DFT results

At the optB88-vdW level, trigonal Te (P3121) shows a bulk modulus of 25 GPa. In experiments on Te (P3121), the bulk modulus is 22 GPa (trigonal).

At the PET-OMat-S (machine-learned potential) level, NaNbO3 (R3c) shows a bulk modulus of 100 GPa. In the lab, NaNbO3 (Pbcm) shows a bulk modulus of 157.5 GPa (298 K).

According to GGA-PBE, Al3PAs2 (I-4m2) has a bulk modulus of 72 GPa.

According to PET-OMat-S (machine-learned potential), bcc Li (relaxed from bcc) has a bulk modulus of 13 GPa. As measured, it has a bulk modulus of 11.6 GPa (bcc, 298 K).

According to SevenNet-l3i5 (machine-learned potential), SnTiPb2O6 (P4/mmm, #123) has a bulk modulus of 156 GPa.

At the GGA-PBEsol level, YInAl2O6 (P-3m1) shows a bulk modulus of 190 GPa.

At the GGA-PBEsol level, AlScN2 (P4/mmm, #123) shows a bulk modulus of 227 GPa.

At the PET-MAD-S 1.6 (machine-learned potential) level, Pt2AlAuF12 (P-1, #2) shows a bulk modulus of 34 GPa.

According to r²SCAN+rVV10, GaInSb2 (P3m1, #156) has a bulk modulus of 49 GPa.

At the GGA-PBEsol level, Mo2NbTa (P2/m, #10) shows a bulk modulus of 238 GPa.

At the DFT-LDA level, NaCl-type SnS shows a bulk modulus of 66 GPa. In experiments on SnS (Pnma), the bulk modulus is 38.68 GPa (polycrystal, 97% dense, ultrasonic speeds).

According to SevenNet-l3i5 (machine-learned potential), AgAuCu2Sn4 (P3m1) has a bulk modulus of 68 GPa.

According to r²SCAN+D3(BJ), antifluorite Rb2S has a bulk modulus of 19 GPa.

According to optB88-vdW, β-Hg (remark: doubtful: it relaxed to a cell whose proportions differ from the given one's by over 8%) has a bulk modulus of 14 GPa. Measurements on Hg (solid, R-3m) find a bulk modulus of 38 GPa.

According to SevenNet-0 (machine-learned potential), InZr3N4 (Pm-3m, #221) has a bulk modulus of 245 GPa.

According to PET-OMat-S (machine-learned potential), CrVSb2 (P-3m1) has a bulk modulus of 65 GPa.

According to PET-OMat-S (machine-learned potential), Al2CdSc4Mg (R-3m, #166) has a bulk modulus of 67 GPa.

According to PET-OMat-S (machine-learned potential), Pb2Cs2Br5I (Cmmm, #65) has a bulk modulus of 18 GPa.

According to PET-OMat-S (machine-learned potential), GaIn6PAs6 (R3m, #160) has a bulk modulus of 50 GPa.

At the PBE+D3 level, BiSbSe3 (R3m) shows a bulk modulus of 34 GPa.

According to PET-MAD-S 1.6 (machine-learned potential), Al4PAs2Sb (Pmm2) has a bulk modulus of 64 GPa.

At the MACE-MPA-0 (machine-learned potential) level, fcc Co shows a bulk modulus of 206 GPa. Experimentally, it has a bulk modulus of 182 GPa (300 K).

At the DFT-LDA level, Ga4P3N (P-43m, #215) shows a bulk modulus of 105 GPa.

According to r²SCAN, BiMgK (P4/nmm, #129) has a bulk modulus of 22 GPa.